Computed values

Task: estimate the PBE result for Ga2InYO6 [Cm] (uniaxial ε_[100] = +2.4%, ε_⊥ = 0) (remark: doubtful).
Answer: hole effective mass m_h* harmonically averaged over directions 1.597 m_e

Q: What does rSCAN give for a sheet of ZrSSe (+1% biaxial strain in its plane) (remark: doubtful)?
A: The IP is 6.30 eV.

Q: What does PBE give for α-MoSi2 [I4/mmm] (-0.8% [110] uniaxial strain)?
A: The mean density of states in a window of roughly ±0.2 eV centred on E_F is 0.087 states/eV per atom, the E(ε) − E(0) is 1.224 meV per atom and the uniaxial stress (tension positive) is -3.462 GPa.

Q: What does PET-MAD-S 1.6 (machine-learned potential) give for Nb5Si3 [P6_3/mcm] ((11-20) biaxial strain, ε = -3%)?
A: The E(ε) − E(0) is 31.61 meV per atom and the average of the two in-plane principal stresses (tension taken as positive) is -11.04 GPa.

Task: estimate the SevenNet-l3i5 (machine-learned potential) result for CrWTa2P4 [P3m1].
Answer: bulk modulus B_0 188 GPa

Q: What does WC give for Ti6CN5 [P-3m1]?
A: The mean density of states in a window of roughly ±0.4 eV centred on E_F is 0.371 states/eV per atom.

Q: What does PBEsol give for AlNi3 [Fm-3m]?
A: The mean density of states in a window of roughly ±0.2 eV centred on E_F is 0.708 states/eV per atom and the mean Fermi velocity ⟨v_F⟩ is 3.118 10⁵ m/s.

Task: estimate the PET-OMat-S (machine-learned potential) result for Pt3NaB [P6/mmm].
Answer: volume 15.1 Å3/atom
When it is measured, the volume is 14.67 Å³/atom (diffraction).

Task: estimate the LDA result for 4H-ZnS [P63mc] (+1.5% biaxial strain in the (0001) plane).
Answer: volume 19.1 Å3/atom
When unstrained ZnS (4-layer polytype, P63mc) is measured, the volume is 19.81 Å³/atom (diffraction).

Task: estimate the rigid-ion Morse (force field) result for ZrMnO3 [R3c] (remark: without LO-TO splitting).
Answer: top zone-centre optical mode 872 cm-1

Task: estimate the RPBE result for HgCdSe2 [P-4m2].
Answer: enthalpy of formation -0.33 eV atom⁻¹

Q: What does PET-OMat-S+D3(BJ) (machine-learned potential) give for Ge2CO6 [C222]?
A: The volume is 13.2 Å3/atom.

Q: What does PBEsol give for Ag2ClBr [R-3m]?
A: The G_H is 8.41 GPa, the Young's modulus (Voigt–Reuss–Hill average) is 24.00 GPa, the C11 is 65.82 GPa, the C12 is 45.04 GPa and the C13 is 52.22 GPa.

Q: What does PET-MAD-S 1.6 (machine-learned potential) give for PbVS2 [P6_3/mmc] ((11-20) biaxial strain, ε = -1%)?
A: The volume is 19.9 Å3/atom.

Task: estimate the PET-OMat-S (machine-learned potential) result for Al2CuCo [P-6m2].
Answer: bulk modulus B_0 130 GPa

Task: estimate the PBEsol result for La2NiSiSe6 [P4/mmm] (on the lattice of La2NiSiS6).
Answer: average nearest-neighbor distance 2.427 Å and average distance from the Se site to its 2 nearest neighbors 2.263 Å

Task: estimate the PBEsol result for ZrHfPb2O6 [R3m] (+1% [11-20] uniaxial strain).
Answer: average electron effective mass 0.35 m_e

Q: What does LDA give for AuPt [R-3m]?
A: The C13 is 196.3 GPa, the C33 is 330.2 GPa and the C44 is 34.10 GPa.

Task: estimate the r2SCAN result for NiB [Cmcm].
Answer: mean density of states in a window of roughly ±0.2 eV centred on E_F 0.266 states/eV per atom and mean Fermi velocity ⟨v_F⟩ 5.119 10⁵ m/s

Task: estimate the LDA result for NbTaLi2O6 [R-3] ((0001) biaxial strain, ε = +1.2%).
Answer: volume 10.4 Å3/atom

Task: estimate the HSE06@PBE result for SnZrPb2O6 [Pmm2] (-0.75% [100] uniaxial strain).
Answer: calculated lowest direct bandgap 3.941 eV

Q: What does PET-OMat-S (machine-learned potential) give for GeSn2N4 [P2_1/m] ((001) biaxial strain, ε = +3%)?
A: The volume is 16.1 Å3/atom.

Q: What does r2SCAN give for TiZr2HfSi4 [Pmm2]?
A: The volume is 17.2 Å3/atom.

Task: estimate the PBE result for anatase TiO2 [I4_1/amd] ((001) biaxial strain, ε = +1.5%).
Answer: low-frequency dielectric constant 117.6
Measurements on unstrained TiO2 (anatase, I41/amd) find a static permittivity of 30.

Task: estimate the PBE result for a 2D form of Sb2SeTe2 (in-plane ε_xx = ε_yy = +1%) (remark: doubtful).
Answer: E_vac − E_CBM 4.37 eV

Q: What does PBE give for a 2D form of RuIrCl6 (uniaxial strain of +1% parallel to the shortest primitive vector)?
A: The magnetic moment is 0.12 μB per atom.

Task: estimate the PBE result for SiO2 [Ima2] (remark: doubtful: it includes the strain energy of another functional's geometry).
Answer: enthalpy of formation -2.80 eV atom⁻¹
Experiment gives SiO2 (α) a formation enthalpy of -910.7 kJ/mol, or -3.146 eV/atom (single crystal, 298.15 K, calorimetry).

Task: estimate the LDA result for Al2BeCSi [P3m1] (at 3 GPa).
Answer: mean density of states in a window of roughly ±0.2 eV centred on E_F 0.121 states/eV per atom

Task: estimate the optB86b-vdW result for Pb3STe2 [Cmcm] (remark: doubtful: it includes the strain energy of another functional's geometry).
Answer: energy relative to the I4/mmm ordering -3.313 meV per atom

Q: What does GFN1-xTB (tight binding) give for c-BP (-1.5% [111] uniaxial strain)?
A: The E(ε) − E(0) is 3.076 meV per atom and the uniaxial stress (tension positive) is -5.539 GPa.

Task: estimate the PBE result for cubic V3Si ((001) biaxial strain, ε = +2%).
Answer: mean density of states in a window of roughly ±0.2 eV centred on E_F 1.398 states/eV per atom, E(ε) − E(0) 6.962 meV per atom and average of the two in-plane principal stresses (tension taken as positive) 5.586 GPa

Task: estimate the PBEsol result for Al4P3As [R3m] (-1% [11-20] uniaxial strain).
Answer: volume 21.0 Å3/atom